With r2SCAN+rVV10, we obtain for boron-site germanium (Ge_{B}) (site 1 of 2) in BN in P-6m2, hexagonal (on 1 of 18 sublattice sites) a lattice constant a of 2.521 Å, a lattice constant c of 6.934 Å, a mean distance from the doped site to its 3 nearest neighbours of 1.797 Å and a change in volume per atom of 9.046 %.
Calculations on WTi3Si4 in Pmm2, orthorhombic with r2SCAN yield a lattice constant a of 3.001 Å, a lattice constant b of 8.125 Å and a lattice constant c of 4.843 Å.
Calculations on Si substituting for Sb in B2SbAs in P-4m2 (1 in 8) with PBE yield a lattice constant a of 3.539 Å, a lattice constant c of 5.034 Å, a mean distance from the doped site to its 4 nearest neighbours of 2.061 Å and a change in volume per atom of -2.304 %.
With PBEsol, we obtain for Ge2Si3 in C2/m, monoclinic a lattice constant a of 20.31 Å, a lattice constant b of 3.918 Å, a lattice constant c of 5.527 Å, a density of 3.601 g/cm³, a mean distance to the nearest neighbour of 2.370 Å and a β of the conventional cell of 105.8 °.
Calculations on Ga substituting for Al (site 6 of 7) in Al7As4Sb3 in R3m (1 in 21) with PBEsol yield a lattice constant a of 4.163 Å, a lattice constant c of 71.56 Å, a mean distance from the doped site to its 4 nearest neighbours of 2.506 Å and a change in volume per atom of -0.016 %.
Calculations on LiCuHBr in R3m with PBE yield a lattice constant a of 3.773 Å, a lattice constant c of 16.80 Å, a density of 3.640 g/cm³, a mean distance to the nearest neighbour of 1.957 Å and a shortest distance between two atoms of 1.556 Å.
Calculations on Ag9InGaBi in P3, trigonal with PBE yield a lattice constant a of 6.025 Å and a lattice constant c of 7.371 Å.
Calculations on iron-site ruthenium (Ru_{Fe}) in Heusler Co2FeSi (on 1 of 8 sublattice sites) with PBEsol yield a lattice constant a of 5.566 Å, a mean distance from the doped site to its 8 nearest neighbours of 2.496 Å and a change in volume per atom of 0.974 %.
Calculations on Pb substituting for Pt (next to 12 Pt) in Pt7Au in Fm-3m (1 in 28) with PBEsol yield a lattice constant a of 7.911 Å, a mean distance from the doped site to its 12 nearest neighbours of 2.836 Å and a change in volume per atom of 1.459 %.
Calculations on ScInGaAlO6 in R3, rhombohedral with PBE yield a lattice constant a of 5.217 Å, a lattice constant c of 13.75 Å, a density of 5.420 g/cm³, a mean distance to the nearest neighbour of 1.965 Å, a mean distance from In to its 6 nearest neighbours of 2.210 Å and a mean distance from Sc to its 6 nearest neighbours of 2.135 Å.
Calculations on nitrogen-site carbon (C_{N}) (site 4 of 4) in Hf2Ti5N7 in C2/m, monoclinic (14.3% C-doped) with r2SCAN yield a lattice constant a of 13.45 Å, a lattice constant b of 3.069 Å, a lattice constant c of 7.541 Å, a mean distance from the doped site to its 6 nearest neighbours of 2.145 Å and a change in volume per atom of 0.915 %.
With r2SCAN, we obtain for Cr in Im-3m, cubic a lattice constant a of 2.819 Å. In experiments on it, a = 2.885 Å (bcc, 293 K).
Calculations on In5BN4P2 in P3m1, trigonal with PBEsol yield a lattice constant a of 3.544 Å and a lattice constant c of 18.05 Å.
Calculations on 4H hexagonal Ag with PBE yield a lattice constant a of 2.917 Å, a lattice constant c of 9.665 Å, a density of 10.06 g/cm³, a mean distance to the nearest neighbour of 2.917 Å and a shortest distance between two atoms of 2.917 Å. In experiments on it, a = 2.886, c = 10 Å (diffraction). In experiments on Ag (Fm-3m), the density is 10.5 g/cm³ (pure).
With PBE, we obtain for SnGe15 in Cm a lattice constant a of 15.27 Å, a lattice constant b of 4.099 Å and a lattice constant c of 14.21 Å.
With PBEsol, we obtain for PdSeS in P21/c a lattice constant a of 5.670 Å, a lattice constant b of 7.677 Å, a lattice constant c of 5.576 Å, a density of 5.951 g/cm³, a mean distance to the nearest neighbour of 2.278 Å and a β of the conventional cell of 90.63 °.
With PBE, we obtain for gallium-site silicon (Si_{Ga}) (site 2 of 2) in InGa2N3 in Cmc2_1, orthorhombic (25% Si-doped) a lattice constant a of 3.272 Å, a lattice constant b of 17.68 Å, a lattice constant c of 5.352 Å, a mean distance from the doped site to its 4 nearest neighbours of 1.836 Å and a change in volume per atom of -1.408 %.
With PBE, we obtain for B substituting for Si in Ge5Si in I-4m2 (1 in 5) a lattice constant a of 4.006 Å, a lattice constant c of 16.90 Å, a mean distance from the doped site to its 4 nearest neighbours of 2.154 Å and a change in volume per atom of -2.909 %.
With PBEsol, we obtain for As substituting for S in CaPbS2 in R-3m (1 in 14) a lattice constant a of 4.078 Å, a lattice constant c of 20.27 Å, a mean distance from the doped site to its 6 nearest neighbours of 2.907 Å and a change in volume per atom of 0.386 %.
Calculations on NiWO4 in P2/c with PBEsol yield a lattice constant a of 4.527 Å, a lattice constant b of 5.618 Å, a lattice constant c of 4.889 Å, a density of 8.188 g/cm³, a mean distance to the nearest neighbour of 1.875 Å and a β of the conventional cell of 90.14 °. Measurements on it find a = 4.599, c = 4.907 Å (monoclinic wolframite, diffraction, on the paper's own axes).
With r2SCAN, we obtain for sulfur-site arsenic (As_{S}) (next to 2 Cd and 2 Zn) in Cd2ZnS3 in Imm2, orthorhombic (on 1 of 15 sublattice sites) a lattice constant a of 4.040 Å, a lattice constant b of 12.03 Å, a lattice constant c of 5.792 Å, a mean distance from the doped site to its 4 nearest neighbours of 2.511 Å and a change in volume per atom of 0.804 %.
Calculations on C substituting for Ge in GeSi5 in P-1 (1 in 4) with PBEsol yield a lattice constant a of 3.808 Å, a lattice constant b of 6.596 Å, a lattice constant c of 10.05 Å, a mean distance from the doped site to its 4 nearest neighbours of 2.044 Å and a change in volume per atom of -5.274 %.
Calculations on AuCu3-type YIn3 with PBEsol yield a lattice constant a of 4.566 Å. As measured, it has a = 4.592 Å (experimental value quoted from Havinga et al. 1970).
Calculations on Ga substituting for Si in hexagonal WSi2 in P6222 (1 in 18) with PBE yield a lattice constant a of 4.640 Å, a lattice constant c of 6.620 Å, a mean distance from the doped site to its 10 nearest neighbours of 2.663 Å and a change in volume per atom of 0.724 %.